Computed values

CoNi3Si8 (space group Cmmm), Au substituting for Ni (site 1 of 2), 1 in 6 by SevenNet-l3i5 (machine-learned potential) => substitution energy 2.53 eV
AsI$_{3}$ (space group R-3, rhombohedral) by r2SCAN+rVV10 => highest zone-centre vibration of the computed cell 203.6 cm⁻¹
In$_{3}$PAsSb (010) (space group Cm, monoclinic), 6.5 Å thick layer by WC => electron affinity 4.45 eV
TiSi$_{2}$, (001)-oriented film, ~11 Å thick by GGA-PBE => density of states within about 0.2 eV of the Fermi level 0.585 states/eV per atom
SnSi$_{5}$ (space group P2/m, monoclinic), indium on the tin site ($\mathrm{In_{Sn}}$), sublattice concentration 1/4 by GGA-PBE => lattice constant a 5.697 Å, lattice constant b 3.944 Å, lattice constant c 12.03 Å, mean distance from the doped site to its 4 nearest neighbours 2.616 Å, change in volume per atom -0.275 %
ordered Ta$_{0.5}$Nb$_{0.5}$C (space group Pmm2, orthorhombic), phosphorus on the carbon site ($\mathrm{P_{C}}$) (next to 2 Nb and 4 Ta), sublattice concentration 1/16 by GGA-PBE => density of states within about 0.4 eV of the Fermi level 0.689 states/eV per atom
PdAg$_{3}$ (11-20) (space group P-6m2, hexagonal), 4.2 Å thick layer by GGA-PBEsol => work function 4.54 eV
chalcopyrite CdGeP$_{2}$ (space group I-42d, tetragonal) by GGA-PBE => calculated band gap 0.62 eV [measured: band gap 1.8 eV]